crystal & symmetry & system & functional & remark & result & measured \\
\hline
tetragonal ZrOS & P4/nmm & -0.75% biaxial strain in the (001) plane & GGA-PBE & doubtful & ε$_s$ 22.5 & - \\
ZrTi$_4$N$_5$ & R$\bar{3}$m, #166 & +1% [0001] uniaxial strain & PET-OMat-S (machine-learned potential) & - & strain energy per atom 1.040 meV per atom; uniaxial stress (tension positive) 3.311 GPa & - \\
CdTe & P63/mmc & - & revPBE & - & near-Fermi-level density of states (DOS, window half-width ≈ 0.2 eV) 0.193 states/eV per atom; average band velocity magnitude at E$_F$ 4.044 10⁵ m/s; polycrystalline shear modulus in the Voigt-Reuss-Hill approximation 6.19 GPa; VRH Young's modulus 17.72 GPa; second-order elastic constant C$_{11}$ 55.53 GPa; second-order elastic constant C$_{12}$ 40.75 GPa & CdTe (F-43m): shear modulus = 14.2 GPa, Young's modulus = 36.5 GPa (polycrystal, 298 K, hot-pressed) \\
SnSi3O8 & Immm & - & LAK & - & electron effective mass 0.36 m₀ & - \\
GeC7 & P-43m & +1% biaxial strain in the (001) plane, other dimensions held & GFN1-xTB (tight binding) & - & electron effective mass 0.59 m₀ & - \\
CdI2-type SnSe$_2$ & - & - & PBE+rVV10L & - & calculated energy gap 0.49 eV & band gap = 1.02 eV \\
TaNbN$_2$ & Cm, #8 & ε = +2.4% along [001], all other strain components zero & LDA & - & near-Fermi-level density of states (DOS, window half-width ≈ 0.4 eV) 0.135 states/eV per atom; uniaxial stress (tension positive) 12.67 GPa & - \\
PtNi$_3$GeSi$_3$ & Pm, #6 & +3% [100] uniaxial strain & GGA-PBEsol & - & average volume per atom 13.0 Å^3/atom & - \\
W$_2$PtNi & Pmmm, #47 & (001) in-plane biaxial strain of +1% & GGA-PBE & - & average volume per atom 14.8 Å^3/atom & - \\
AlSi$_2$TaO$_8$ & I$\bar{4}$m2, #119 & - & LDA & without LO-TO splitting & maximum zone-center phonon frequency (no LO-TO splitting) 1081 cm⁻¹ & - \\
LaYAl$_2$O$_6$ & R32, #155 & -2.4% [0001] uniaxial strain & GGA-PBE & - & average volume per atom 10.6 Å^3/atom & - \\
fluorite CeO$_2$ & - & - & LDA & without LO-TO splitting & maximum zone-center phonon frequency (no LO-TO splitting) 446 cm⁻¹ & highest zone-centre phonon = 464 cm⁻¹ (cubic fluorite, ceramic, 300 K, Raman scattering) \\